AM05 run on monoclinic Ga6Sb4AsP in Cm, monoclinic (remark: doubtful: the gap is so narrow that the bands may be crossed or inverted) finished: computed band gap Eg = 0.0 eV
PBEsol+D3(BJ) run on SiO2, (0001) film, about 7 Å thick, with Se for the outermost O finished: computed band gap Eg = 2.3 eV
HSE06@PBE run on tetragonal LiNaAsPN4 in I-4, tetragonal finished: computed band gap Eg = 5.5 eV
DFT-PBE run on rhombohedral ordered W0.5Mo0.5B2 in R3m, rhombohedral, (11-20) slab, slab thickness = 7.5 Å finished: computed band gap Eg = 0.0 eV
DFT-HSE06 run on hexagonal BN in P-6m2, hexagonal, ultrathin sheet, 1-layer slab finished: computed band gap Eg = 5.6 eV; vs expt.: BN (P-6m2): optical gap = 5.83 eV (film, 1 layer, UV-vis absorption)
HSE06@PBE run on trigonal Cd3Se2Te in P3m1, trigonal, (11-20) slab, slab thickness = 4.5 Å finished: computed band gap Eg = 2.6 eV
HSE06@PBE run on LaSiGeTaO8 in I-4m2 finished: computed band gap Eg = 5.0 eV
HSE06@PBE run on monoclinic BiSbS3 in Cm, monoclinic, ultrathin sheet, 1-layer slab finished: computed band gap Eg = 1.9 eV
DFT-PBEsol run on cubic SnTiSr2O6 in Fm-3m, cubic (remark: doubtful) finished: computed band gap Eg = 3.2 eV
LAK run on orthorhombic ordered Hf0.5Zr0.5O2 in Pmmn, orthorhombic, (010) slab, slab thickness = 7.1 Å finished: computed band gap Eg = 4.1 eV
DFT-PBEsol run on O3-MoLiO2, (11-20) slab, slab thickness = 5.5 Å (remark: doubtful: the gap is so narrow that the bands may be crossed or inverted) finished: computed band gap Eg = 0.1 eV
WC run on cubic ordered Zn0.25Cd0.75Se in P-43m, cubic finished: computed band gap Eg = 0.7 eV